SnO2 (space group C2221) by DFT-PBE => volume 23.5 Å³ per atom [measured: SnO2 (P42/mnm): volume = 11.92 Å³/atom (diffraction)]
Ni-Ag-Sn compound Ni₃Ag₃Sn₂ (space group Pmm2) by MACE-MPA-0 (machine-learned potential) => volume 16.1 Å³ per atom
Y6GaAlC2 (space group P4/mmm) by DFT-PBEsol => volume 22.4 Å³ per atom
O₆Si₂Sn (space group C222), pressure: 4 GPa by rigid-ion Morse (force field) => volume 16.2 Å³ per atom
SrRuO3 (space group Imma), -1.5% biaxial strain in the (001) plane by CHGNet 0.3.0 (machine-learned potential) => volume 12.4 Å³ per atom [measured: unstrained SrRuO3 (Pnma): volume = 12.08 Å³/atom (diffraction)]
O₆SbTi₂Tl (space group Amm2) by MACE-MPA-0 (machine-learned potential) => volume 13.4 Å³ per atom
In6P5As (space group C222), -2.4% biaxial strain in the (001) plane by GFN1-xTB (tight binding) => volume 26.3 Å³ per atom
ReSTe (space group R3m) by PBE+D3(BJ) => volume 19.8 Å³ per atom [measured: ReSTe (F-43m): volume = 21.11 Å³/atom (296 K, diffraction)]
PdPt2NiSi4 (space group Pm) by PET-MAD-S 1.6 (machine-learned potential) => volume 14.3 Å³ per atom
ordered Cd₀.₇₅Zn₀.₂₅Te (space group Cmmm) by PET-MAD-S 1.6 (machine-learned potential) => volume 27.5 Å³ per atom
scandium gallium aluminum nitride Sc₃GaAl₂N₆ (space group Cm) by PET-OMAD-S (machine-learned potential) => volume 12.4 Å³ per atom
Al-Co compound AlCo (space group P4/nmm) by RPBE => volume 12.8 Å³ per atom